DFT results

Be3ZnSTeSe2 in Cm, monoclinic, (010) facet, d_slab = 15.2 Å by HSE06@PBE -> theoretical minimum direct band gap 2.516 eV
PbMgSeTe in R3m, rhombohedral, (11-20) facet, d_slab = 6.4 Å by PET-MAD-S 1.6 (machine-learned potential) -> surface formation energy 0.5 J/m2
TaMoS4 in P-6m2, Te substituting for S (next to 3 Ta), 1 in 16 by rev-vdW-DF2 -> lattice parameter a 3.256 angstrom, lattice parameter c 12.61 angstrom, average distance from the dopant site to its 3 nearest neighbors 2.795 angstrom, change in average atomic volume 3.477 %
Ca2ZnSn in Amm2, orthorhombic by PET-OMAD-S (machine-learned potential) -> bulk modulus K 35 GPa
stannite copper zinc tin sulfide, gallium substituting for tin (Ga(Sn)), 1 of 4 replaced by GGA-PBE (remark: doubtful: it includes the strain energy of another functional's geometry) -> substitution energy E_sub -0.9 eV
ordered Mg0.5Zn0.5O in R3m, rhombohedral, (11-20) facet, d_slab = 8.0 Å by rigid-ion Morse (force field) -> surface formation energy 1.3 J/m2
WC-type vanadium mononitride by GGA-PBEsol -> mean Fermi speed 2.425 10⁵ m/s
TiVO4 in Cmmm, orthorhombic, neutral boron interstitial defect (B(i)), 24-atom host supercell by r2SCAN meta-GGA -> density of states N(E) averaged over approximately EF ± 0.4 eV 0.269 states/eV per atom, spin polarization near EF 93.67 %, net spin magnetic moment per cell 7 μB, highest spin moment of any atom 1.221 μB
TiTaNbC3 in I4mm, neutral C vacancy (next to 1 Nb, 4 Ta and 1 Ti), 30-atom cell by r2SCAN meta-GGA -> density of states N(E) averaged over approximately EF ± 0.4 eV 0.304 states/eV per atom
ordered W0.4Mo0.6 in C2/m, monoclinic, (100) facet, d_slab = 6.4 Å by PET-MAD-S 1.6 (machine-learned potential) -> surface formation energy 3.4 J/m2
Sn3PbTe4 in Pm-3m, cubic, neutral tin on the tellurium site (Sn(Te)) (next to 2 Pb and 4 Sn), 32-atom host supercell by GGA-PBEsol -> theoretical electronic gap between occupied and empty levels 0.000 eV
TaWMoP3 in Amm2, orthorhombic, neutral phosphorus monovacancy (V(P)) (next to 4 Ta and 2 W), 30 atoms per supercell, pure elements as reference by GGA-PBEsol -> energy of formation 3.7 eV
ordered Sr0.5Ca0.5MgO4 in P-1, triclinic by GGA-PBEsol -> mean nearest-neighbour (NN) distance of strontium for a coordination number of 6 2.515 angstrom
In3P2As in Cm, monoclinic by GFN1-xTB (tight binding) -> Voigt–Reuss–Hill shear modulus 21.72 GPa, isotropic Young's modulus in the Voigt–Reuss–Hill (VRH) scheme 58.41 GPa, isotropic Poisson ratio (VRH) 0.344, theoretical Vickers hardness (Hv, empirical model) 3.280 GPa, longitudinal acoustic velocity (polycrystalline average) 4.311 km/s, transverse wave speed cT in a polycrystalline solid 2.100 km/s
HfO2 in P42/nmc by PBE0@PBE -> theoretical minimum direct band gap 7.332 eV; vs observed: HfO2 (monoclinic, P21/c): smallest direct gap 5.61 eV (powder, 300 K, diffuse reflectance)
NbCr2 in P63/mmc by MACE-MPA-0 (machine-learned potential) -> average volume per atom 14 Å3/atom; vs observed: NbCr2 (Fd-3m): volume 14.13 Å³/atom (diffraction)